Simulation summary

Pt2Mn (space group Immm, orthorhombic); r2SCAN+rVV10 (remark: not the ground state); volume per atom 14.9 Å^3/atom
SnCdLi2Br6 (space group R3, rhombohedral), (10-10) biaxial strain, ε = +0.75%; DFT (PBEsol); volume per atom 26.9 Å^3/atom
Mg2CaAsP (space group P3m1, trigonal), 1/1 superlattice; r2SCAN meta-GGA; volume per atom 22.4 Å^3/atom
C40 VSi2; SCAN; volume per atom 12.5 Å^3/atom; vs experiment: volume 12.82 Å³/atom (diffraction)
Mo2CaBaO8 (space group I-4, tetragonal); vdW-DF2; volume per atom 15.9 Å^3/atom
Hg4SSeTe2 (space group I-42m, tetragonal), +2.4% [110] uniaxial strain; optB88-vdW; volume per atom 32.6 Å^3/atom
L12 Pt3In (space group Pm-3m), +1.5% uniaxial strain along [111]; r2SCAN meta-GGA; volume per atom 16.3 Å^3/atom; vs experiment: unstrained Pt3In (Pm-3m): volume 15.86 Å³/atom (diffraction)
Au2Pt (space group C2/m, monoclinic); SevenNet-l3i5 (machine-learned potential); volume per atom 17.2 Å^3/atom